ordered In0.25Al0.75As (P3m1) / GGA-PBEsol / heat of formation -0.4 eV per atom
ordered ZnSe0.2Te0.8 (R3m) / Stillinger-Weber (force field) / softest optical mode frequency at q = 0 (negative if unstable) 36.15 cm⁻¹
BiSnInAu3 (R3) / HSE06 hybrid DFT / B_0 78 GPa
ZnAgSbO4 (I-4) / r2SCAN meta-GGA / heat of formation -1.1 eV per atom
PtBa4P (P2/m) / GGA-PBEsol / density of states within about 0.2 eV of the Fermi energy 0.677 states/eV per atom / isotropic shear modulus μ (Hill approximation) 5.02 GPa / Young's modulus (Voigt–Reuss–Hill average) 13.45 GPa / polycrystalline Poisson's ratio ν (Hill average) 0.340 / longitudinal wave speed c_L in a polycrystal 2.096 km/s / polycrystalline transverse sound velocity 1.033 km/s
ordered SnSe0.5S0.5 (Pm) / AFQMC / crystal binding energy relative to isolated atoms 3.609 eV per atom
Al3Ag2Ta (P4mm) / MACE-MPA-0 (machine-learned potential) / volume 17 A^3/atom
GaAlSrGe2O8 (P3) / GGA-PBEsol / conduction-band effective mass 0.42 m₀
HfPd2Si2 (I4/mmm) / PET-OMAD-S (machine-learned potential) (remark: doubtful: the cell is unstable against strain in DFT) / isotropic shear modulus μ (Hill approximation) 58.16 GPa / Young's modulus (Voigt–Reuss–Hill average) 157.1 GPa / C11 211.8 GPa / C12 149.8 GPa / C13 144.3 GPa / C33 292.2 GPa
Ag4Y3LaTe8 (P1) / r2SCAN meta-GGA / volume 31 A^3/atom
PoGa2Se4 (I4/m) / DFT-LDA / C13 14.11 GPa / C33 87.48 GPa / C44 19.08 GPa / polycrystalline Poisson's ratio ν (Hill average) 0.177 / longitudinal wave speed c_L in a polycrystal 2.991 km/s / polycrystalline transverse sound velocity 1.874 km/s
GaIn2N3 (P-3m1), -1.5% uniaxial strain along [0001] / PET-OMat-S+D3(BJ) (machine-learned potential) / energy relative to the unstrained structure 2.963 meV/atom / uniaxial stress (tension positive) -5.367 GPa
Nb3Sb (Pm-3n), -1.2% biaxial strain in the (110) plane / HSE06 hybrid DFT / volume 18 A^3/atom; vs experiment: unstrained Nb3Sb (Pm-3n): volume 18.24 Å³/atom (diffraction)
SnCu2BeSe3S (P1) / r2SCAN meta-GGA / conduction-band effective mass 0.12 m₀
Cd4Mg2TeSSe4 (C2/m), -2.25% biaxial strain in the (001) plane / LC-ωPBE (remark: doubtful) / calculated band-gap energy 4.8 eV
InAgGeSe4 (I-4), +1.5% uniaxial strain along [001], other dimensions held / r2SCAN+D3(BJ) / calculated minimum direct band gap 1.362 eV
GaIn6P4As3 (R3m) / r2SCAN+D3(BJ)-ATM / conduction-band effective mass 0.05 m₀
Au (Fm-3m), +3% uniaxial strain along [001], other dimensions held / HSE06 hybrid DFT / density of states within about 0.2 eV of the Fermi energy 0.239 states/eV per atom / Fermi-surface average of v_F 16.21 10⁵ m/s / energy relative to the unstrained structure 7.869 meV/atom / uniaxial stress (tension positive) 4.375 GPa
ordered AlP0.8As0.2 (Imm2), at 8 GPa / GFN1-xTB (tight binding) / volume 20 A^3/atom
CuLi4NBrCl (Imm2), +1% biaxial strain in the (010) plane / DFT-LDA / calculated minimum direct band gap 1.214 eV
ZnCu2SiS2Se2 (Fmm2) / M06-HF / calculated minimum direct band gap 7.529 eV
PtNiCu2 (P4/mmm) / DFT-LDA / volume 12 A^3/atom
Tl3TeBr (C2/m), -3% biaxial strain in the (100) plane / r2SCAN meta-GGA / softest optical mode frequency at q = 0 (negative if unstable) 14.68 cm⁻¹
BaCu2Si2N (I4/mmm) / r2SCAN+SOC / density of states within about 0.2 eV of the Fermi energy 0.294 states/eV per atom